First-principles data

We ran a Pourbaix diagram (r2SCAN+rVV10, with tabulated energies of ions and oxides) on Cu4Mg4LiGe4 [P-43m] (pH: 7) and found that its Pourbaix decomposition energy at pH 7 and 1.23 V is 4.29 eV/atom, its fraction of non-O, non-H atoms dissolved or released as gas at pH 7 and 1.23 V is 69 % and its volume ratio of oxygen-containing solid products to the parent phase at pH 7 and 1.23 V is 0.4. When In12Cd12Na5 [I-43m] (pH: 7) is calculated with a Pourbaix diagram (r2SCAN, with tabulated energies of ions and oxides), the Pourbaix decomposition energy at pH 7 and 1.23 V is 3.54 eV/atom, the fraction of non-O, non-H atoms dissolved or released as gas at pH 7 and 1.23 V is 59 % and the volume ratio of oxygen-containing solid products to the parent phase at pH 7 and 1.23 V is 1.1. We ran a Pourbaix diagram (r2SCAN, with tabulated energies of ions and oxides) on W23Si44Bi8As2 [P4/mmm] (pH: 7) and found that its Pourbaix decomposition energy at pH 7 and 1.23 V is 7.78 eV/atom, its fraction of non-O, non-H atoms dissolved or released as gas at pH 7 and 1.23 V is 84 % and its volume ratio of oxygen-containing solid products to the parent phase at pH 7 and 1.23 V is 0.4. When Au8Mg6La3Ca3LiTe6 [P4/nmm] (pH: 7) is calculated with a Pourbaix diagram (r2SCAN, with tabulated energies of ions and oxides), the Pourbaix decomposition energy at pH 7 and 1.23 V is 3.25 eV/atom, the fraction of non-O, non-H atoms dissolved or released as gas at pH 7 and 1.23 V is 54 % and the volume ratio of oxygen-containing solid products to the parent phase at pH 7 and 1.23 V is 0.3. We ran a Pourbaix diagram (r2SCAN, with tabulated energies of ions and oxides) on Fe2Ca3O7 [P21] (pH: 7) and found that its Pourbaix decomposition energy at pH 7 and 1.23 V is 0.25 eV/atom, its fraction of non-O, non-H atoms dissolved or released as gas at pH 7 and 1.23 V is 60 % and its volume ratio of oxygen-containing solid products to the parent phase at pH 7 and 1.23 V is 0.4. We ran a Pourbaix diagram (r2SCAN, with tabulated energies of ions and oxides) on Ta3TiSr4O12 [P4/mmm] (pH: 7) and found that its Pourbaix decomposition energy at pH 7 and 1.23 V is 0.47 eV/atom, its fraction of non-O, non-H atoms dissolved or released as gas at pH 7 and 1.23 V is 41 % and its volume ratio of oxygen-containing solid products to the parent phase at pH 7 and 1.23 V is 0.7. We ran a Pourbaix diagram (r2SCAN, with tabulated energies of ions and oxides) on Zn5Cu5Li2 [P3m1] (pH: 7) and found that its Pourbaix decomposition energy at pH 7 and 1.23 V is 2.61 eV/atom, its fraction of non-O, non-H atoms dissolved or released as gas at pH 7 and 1.23 V is 58 % and its volume ratio of oxygen-containing solid products to the parent phase at pH 7 and 1.23 V is 0.7. We ran a Pourbaix diagram (r2SCAN+U, with tabulated energies of ions and oxides) on PbCoSiO4 [P63] (pH: 7) and found that its Pourbaix decomposition energy at pH 7 and 1.23 V is 0.10 eV/atom, its fraction of non-O, non-H atoms dissolved or released as gas at pH 7 and 1.23 V is 33 % and its volume ratio of oxygen-containing solid products to the parent phase at pH 7 and 1.23 V is 0.7.